DFT (LDA) predicts that MgLi2SiSe4 (space group Pmn2_1) (remark: doubtful: it includes the strain energy of another functional's geometry) has a formation energy of -0.97 eV per atom.
PBEsol+DMFT predicts that TaNi2Si2 (space group I4/mmm) has a largest lasting moment of a d shell in the paramagnet of 0.040 μB, a largest instantaneous moment of a d shell of 0.944 μB and a mass enhancement of the quasiparticles of 1.101.
BLYP predicts that wurtzite ZnTe (space group P63mc) has a theoretical smallest direct gap of 0.623 eV. When ZnTe (P63mc) is measured, the band gap is 2.3 eV (nanostructure, micro-photoluminescence of single nanowires at room temperature).
DFT (PBEsol) gives BaMn2Pb2 (space group Fmmm) a volume of 26.8 Å³ per atom.
hybrid DFT (HSE06) gives BaNbP2O8 (space group C2/m) (+2.25% axial strain in the [100] direction) (remark: doubtful: a missing or small moment may come from starting with too little spin, or none) a theoretical band gap of 0.00 eV.
PET-OMat-S (machine-learned potential) predicts that Al4P3As (space group P-4m2) has a formation energy of -0.59 eV per atom.
optB88-vdW gives NbVS5 (space group P21/m) (remark: doubtful: it includes the strain energy of another functional's geometry) an energy of mixing from V2S5 and Nb2S5 in the P21/m structure of 15.83 meV/atom.
DFT (r2SCAN) predicts that Au5Cd (space group P-62m) has a density of 17.00 g/cm³, a mean distance to the nearest neighbour of 2.927 Å, a lattice constant a of 5.075 Å, a lattice constant c of 4.804 Å and a mean distance from the Cd site to its 12 nearest neighbours of 2.936 Å.
mTASK predicts that KBa2SbO (space group P4/mmm) has a mean electron effective mass of 0.26 electron masses.
r2SCAN+SOC gives niobium gallium carbide (Nb2GaC) (space group R3m) a theoretical band gap of 0.00 eV.
vdW-DF-cx gives CaZnSn (space group P4/nmm) a theoretical band gap of 0.00 eV.
PBEsol+SOC gives Sc2ZrAl6 (space group P6/mmm) (remark: doubtful: it includes the strain energy of another functional's geometry) a formation energy of -0.48 eV per atom.
DFT (LDA) gives SrZnGeS4 (space group I-4) a mean electron effective mass of 0.55 electron masses.
BLYP gives IrCu2Al3 (space group P-3m1) a volume of 14.0 Å³ per atom.
DFT (r2SCAN) gives Pb6SSe5 (space group C2/m) (-0.5% biaxial strain in the (100) plane) an energy relative to the unstrained cell of 0.355 meV/atom and a mean in-plane stress, positive in tension of -0.388 GPa.
PET-OMat-S (machine-learned potential) predicts that CdBeSeTe (space group P3m1) has a formation energy of -0.45 eV per atom.
DFT (PBEsol) predicts that TaRu5Si4 (space group P4/mmm) (+1.5% (110) biaxial strain) has a volume of 13.1 Å³ per atom.
hybrid DFT (HSE06) gives LaHf2Zn3In6 (space group C2/m) a formation energy of -0.27 eV per atom.
hybrid DFT (HSE06) predicts that GeB2ZrS3O3 (space group P1) has a lowest optical phonon at the zone centre (negative if imaginary) of 67.99 cm⁻¹.
DFT (PBEsol) predicts that InGa3Se4Te2 (space group Cm) has a formation energy of -0.42 eV per atom.
DFT (r2SCAN) predicts that Ta2VMo2 (space group R-3m) has a volume of 16.0 Å³ per atom.
rSCAN predicts that AgNaSn2Cl6 (space group R3) (remark: doubtful: it includes the strain energy of another functional's geometry) has a formation energy of -1.20 eV per atom.
hybrid DFT (HSE06) gives strontium aluminosilicate (SrAl2Si2O8) (space group P-3) a theoretical smallest direct gap of 6.824 eV.
DFT (PBEsol) predicts that SrMg2InSn (space group I4mm) has a volume of 27.3 Å³ per atom.
r2SCAN+SOC gives IrSbP (space group P21/c) (-1.5% biaxial strain in the (001) plane) a volume of 18.2 Å³ per atom.
DFT (PBEsol) gives RbIF (space group I4/mmm) a volume of 29.7 Å³ per atom.
DFT (PBEsol) gives orthorhombic lead bromide a volume of 29.8 Å³ per atom. When it is measured, the volume is 30.32 Å³/atom (diffraction).
DFT (PBEsol) gives Cu2GaAsSe4 (space group I-42m) a theoretical band gap of 0.00 eV.
r2SCAN+D3(BJ) predicts that sodium zirconate (Na2ZrO3) (space group C2/c) (constrained to the Na2TiO3 lattice) (remark: without LO-TO splitting) has a highest zone-center phonon frequency of 780 cm⁻¹.
WC gives CrRh4 (space group I4/m) (-1% axial strain in the [100] direction) a density of states within about 0.2 eV of the Fermi level of 1.059 states/eV per atom, a spin polarisation near the Fermi level of 21.59 % and a largest spin moment on one atom of 2.203 μB.
TM predicts that HfSnO4 (space group Cmmm) has a volume of 12.4 Å³ per atom.
hybrid DFT (HSE06) predicts that TaV2S6 (space group R-3) (remark: doubtful: it includes the strain energy of another functional's geometry) has a formation energy of -1.08 eV per atom.